According to LDA (VWN), zincblende VS (remark: doubtful: it includes the strain energy of another functional's geometry) has an E − E(Pnma) of 584.9 meV atom⁻¹.

At the HSE06 level, ordered BeSiP₁.₅As₀.₅ in C2 shows an atomic volume of 17 Å3/atom.

According to PBEsol, TaTiMn in Imma has a density of electronic states g(E) within roughly 0.2 eV on either side of the Fermi level of 0.734 states/eV per atom.

At the AM05 level, D019 Fe3Ga in P63/mmc shows a theoretical energy gap of 0.0 eV.

At the WC level, VGe2 in I4/mmm shows an atomic volume of 14 Å3/atom.

Experimentally, Mo (Im-3m) has a volume of 15.58 Å³/atom (diffraction). According to PBEsol, Mo has an atomic volume of 15 Å3/atom.

According to PBEsol, CaCu₂O₃ in Pmmn (biaxial ε∥ = -0.5%, (001) plane) has an atomic volume of 12 Å3/atom.

According to r2SCAN, GdPtSi in I41md has an E_form of -1.2 eV/atom.

According to MACE-MPA-0 (machine-learned potential), Ga₇P₄As₃ in R3m (remark: without LO-TO splitting) has an ω_max(Γ) of 357 cm⁻¹.

At the PBEsol level, BiInF6 in P-3 shows a harmonic average of the effective mass of holes over crystal directions of 2.353 m_e and an energy difference ΔE with respect to the R3̄ ordered configuration of 5.569 meV atom⁻¹.

At the PET-OMAD-S (machine-learned potential) level, Ti₂InN in P6₃/mmc shows an atomic volume of 14 Å3/atom.

According to r2SCAN, InAl₅As₃P₃ in P3m1 has an atomic volume of 22 Å3/atom.

At the PBEsol level, ordered Ta₁.₅Nb₀.₅WRu in Pmm2 shows an atomic volume of 16 Å3/atom.

At the rVV10 level, CIN in R3m (pressurized to 4 GPa) (remark: doubtful) shows a CBM effective mass of 0.83 m_e.

At the PBEsol level, LiBiO₂ in P6₃/mmc shows a theoretical energy gap of 0.5 eV.

At the HSE06+D3 level, NO₂ in P1̄ (pressurized to 4.5 GPa) shows a maximum first-shell bond length around oxygen of 1.187 angstrom and a ΔV/V0 of -20.22 %.

According to PBEsol, Ta₂W₂Ru in I4/mmm (remark: without LO-TO splitting) has an ω_max(Γ) of 204 cm⁻¹.

At the PBEsol level, NdAlSi2 in P-3m1 shows a net spin moment of 0.9 μ_B/atom.

According to PET-OMat-S (machine-learned potential), Zr6GaP2 in P-62m (+3% biaxial strain in the (0001) plane) has a strain energy Es of 20.77 meV atom⁻¹ and an avg. in-plane stress (+ = tension) of 5.702 GPa.

According to r2SCAN, Pb₂SiTeSe₃ in P2₁/m (remark: doubtful) has a harmonic average of the effective mass of holes over crystal directions of 1.463 m_e.

According to HSE06, ordered BaYO₂I₀.₅Br₀.₅ in P4mm has a theoretical density of 5.104 g/cc, a mean distance to the closest neighbouring atom of 2.569 angstrom, a unit cell dimension a of 4.108 angstrom, a length of lattice vector c of 27.89 angstrom and a Ba-site bond length averaged over the 4 nearest neighbours of 2.528 angstrom.

According to r2SCAN, Ag₃LaGa₂O₆ in C2/m (uniaxial ε_[100] = +2%, ε⊥ = 0) has a strain energy Es of 3.177 meV atom⁻¹ and a σ (uniaxial, tension positive) of 3.565 GPa.

At the r2SCAN level, Ga₃AsTe₃ in R3m (remark: doubtful: it relaxed to a cell whose proportions differ from the given one's by over 8%) shows an atomic volume of 32 Å3/atom.

According to HISS, Ba2PdNiSb2 in P-6m2 (-1.2% biaxial strain in the (0001) plane) (remark: doubtful: the cells may be in different spin or electronic states, so their differences needn't come from the stated change) has a net spin moment of 0.0 μ_B/atom.

According to PET-OMat-S (machine-learned potential), CaCuZnGe₂ in I4̄m2 has a softest optical mode frequency at q = 0 (negative if unstable) of 47.04 cm⁻¹.

At the LDA level, Cs2Rb2KCuAs2 in R-3m (remark: doubtful: it includes the strain energy of another functional's geometry) shows an E_form of -0.4 eV/atom.

At the r2SCAN level, UCo₃ in R3̄m (biaxially strained by +4.5% in the (0001) plane, cell otherwise fixed) (remark: doubtful) shows a net spin moment of 0.3 μ_B/atom.

At the PET-MAD-S 1.6 (machine-learned potential) level, BeAg₂SnS₄ in I4̄2m shows an elastic stiffness constant C44 of 27.92 GPa, a Poisson's ratio νH in the Hill approximation of 0.333, a vL (polycrystal) of 4.466 km/s, a transverse wave speed cT in a polycrystalline solid of 2.236 km/s and a ΘD (elastic) of 270.0 K.

At the HSE12s level, FePt₃ in I4/mmm shows a theoretical energy gap of 0.0 eV.

According to r2SCAN, Nb3Mn5Co3Ga in P3m1 has an atomic volume of 12 Å3/atom.

At the r2SCAN level, CdSr₄O₅ in C2/m shows a CBM effective mass of 0.40 m_e.

At the MS-B86bl level, B₅Al₃N₄As₄ in R3m shows a density of electronic states g(E) within roughly 0.4 eV on either side of the Fermi level of 0.143 states/eV per atom.